* intermetallic Au₄Ag₂ZnCd in I4/mmm, ε_[110] = +1%, uniaxial: HSE03 calculated band gap 0.00 eV
* cadmium mercury selenide CdHg₄Se₅ in Imm2: mTASK calculated band gap 0.15 eV
* lead tin sulfide Pb₂SnS₃ in Immm: BLYP mean atomic volume 28.2 A^3/atom
* strontium indium oxide SrIn₂O₄ in Fd3̄m: PET-MAD-S 1.6+D3(BJ) (machine-learned potential) mean atomic volume 15.0 A^3/atom; vs experimental value: SrIn2O4 (Pnma): volume = 13.10 Å³/atom (diffraction)
* lanthanum rhodium silicide LaRhSi in P4/nmm: hybrid DFT (HSE06) (remark: doubtful: it relaxed to a cell whose proportions differ from the given one's by over 8%) lowest optical phonon frequency at Γ (imaginary shown as negative) 105.1 cm⁻¹
* V₄Ta₂ZrHfGe₄ in I4mm: DFT (r2SCAN) lowest optical phonon frequency at Γ (imaginary shown as negative) 83.16 cm⁻¹
* francium rubidium tantalum oxide FrRb₂TaO₄ in I4̄2m: HISS calculated band gap 5.54 eV
* C54 TiGe2 in Fddd: optB88-vdW (remark: without LO-TO splitting) maximum zone-center phonon frequency (no LO-TO splitting) 280 cm⁻¹
* CaMgZn2Al in I-4m2: r2SCAN+D3(BJ) (remark: doubtful: it includes the strain energy of another functional's geometry) ΔH_f -0.23 eV per atom
* cerium iron germanide CeFeGe₃ in I4mm, ε_[001] = -1%, uniaxial: DFT (r2SCAN) lowest optical phonon frequency at Γ (imaginary shown as negative) 102.9 cm⁻¹
* GaIn₃P₃Sb in Cm: hybrid DFT (HSE06) mean atomic volume 26.3 A^3/atom
* In2Ga2P3As in P3m1: DFT (PBEsol) calculated direct band gap 0.406 eV